Computed values

With DFT (PBE), we obtain for NaLiB2O4 (I-4) (-2.4% uniaxial strain along [110]) an electron effective mass m* of 0.65 m0.

Calculations on a sheet of BSb with r2SCAN meta-GGA yield an ionization potential (IP) of 4.66 eV.

With r2SCAN meta-GGA, we obtain for Ba3 Co1 O6 Sc1 (R-3c) a largest on-site spin moment of 0.000 μB.

Calculations on Cd1 S2 Zn1 (P3m1) (with the lattice vectors of CdZnSe2) with DFT (PBEsol) yield an electron effective mass m* of 0.11 m0.

Calculations on Ba1 O6 Sr1 Zr2 (P4/mmm) (P = 4 GPa) with PBE0@PBE yield a calculated band gap of 5.82 eV.

With DFT (PBEsol), we obtain for MgZn5O6 (R3) (+1% biaxial strain in the (0001) plane) an electron effective mass m* of 0.18 m0.

With PBE+D3(BJ), we obtain for Al1 As1 B1 N1 (P-6m2) (remark: without LO-TO splitting) a highest optical phonon frequency at Γ of 961 1/cm.

Calculations on In1 N6 Sc5 (C2/m) with HSE06 hybrid DFT yield a calculated band gap of 1.45 eV.

Calculations on CSi3 (R3m) (-2.4% biaxial strain in the (0001) plane) with DFT (PBE) (remark: doubtful) yield an E(ε) − E(0) of 3.925 meV atom⁻¹.

Calculations on Ga2 Se4 Sr1 (Cccm) (-1.2% biaxial strain parallel to (010)) with MACE-MPA-0 (machine-learned potential) yield an average volume per atom of 27.4 Å³ per atom.

With DFT-LDA, we obtain for Hg5 Se4 Te1 (I-4m2) a shear modulus (VRH average) of 14.33 GPa, a Hill-averaged Young's modulus of 39.53 GPa, an elastic modulus C11 of 80.95 GPa, an elastic modulus C12 of 35.17 GPa, an elastic modulus C13 of 49.25 GPa and an elastic modulus C33 of 63.03 GPa.

As measured, unstrained MgGeN2 (Pna21) has a density of 4.41 g/cm³ (X-ray density, X-ray powder diffraction). With DFT (PBE), we obtain for MgGeN2 (R-3m) (+0.8% uniaxial strain along [0001]) an a-axis length of 2.990 angstrom, a c-axis length of 15.15 angstrom, a crystal density of 5.306 g/cm3, a nearest-neighbor distance averaged over all atoms of 2.102 angstrom, a min. N–1NN distance of 2.062 angstrom and a largest N–ligand distance in the first coordination shell of 2.221 angstrom.

Calculations on Cl1 P1 Zr1 (P3m1) with PBE+D3(BJ) yield a bulk modulus of 34 GPa.

Calculations on PtSb2 (Pa-3) (on the lattice of PtBi2) with DFT (PBEsol) yield an average DOS within approximately ±0.4 eV of the Fermi level of 0.277 states/eV per atom.

When NbC (Fm-3m) is measured, the volume is 11.16 Å³/atom (diffraction). With DFT (PBEsol), we obtain for rock-salt NbC (Fm-3m) an average volume per atom of 11.0 Å³ per atom.

Experimentally, CdTe (P63mc) has a band gap of 1.47 eV (film, UV-Vis absorption). Calculations on hexagonal CdTe (P63mc) with DFT (PBEsol) yield a calculated band gap of 0.72 eV.

Calculations on As1 B1 In1 P1 (Pmn21) with DFT (PBEsol) yield a shear modulus (VRH average) of 55.41 GPa and a Hill-averaged Young's modulus of 137.9 GPa.

With r2SCAN meta-GGA, we obtain for Pt1 Sb1 Sr1 (P-6m2) an average DOS within approximately ±0.2 eV of the Fermi level of 0.467 states/eV per atom and an average electron speed at the Fermi level of 6.496 10⁵ m/s.

Calculations on Ge6 Mn3 Nb3 Y1 (P6mm) (+0.8% biaxial strain parallel to (0001)) with optB86b-vdW yield a calculated band gap of 0.00 eV.

Calculations on As2 S1 Te2 (R3m) (with the lattice vectors of Sb2STe2) with GLLB-SC yield an electron effective mass m* of 0.15 m0.

With DFT-LDA, we obtain for chalcopyrite LiInTe2 (remark: without LO-TO splitting) a highest optical phonon frequency at Γ of 356 1/cm.

Calculations on luzonite-type InGa3P4 with DFT-LDA yield a ΔH_f of -0.36 eV per atom.

With PET-OMat-S+D3(BJ) (machine-learned potential), we obtain for In1 N3 Sc1 Y1 (Imm2) a lowest optical phonon frequency at Γ (imaginary shown as negative) of 123.6 1/cm.

Calculations on LaH3 (Fm-3m) with DFT (PBEsol) (remark: without LO-TO splitting) yield a highest optical phonon frequency at Γ of 965 1/cm.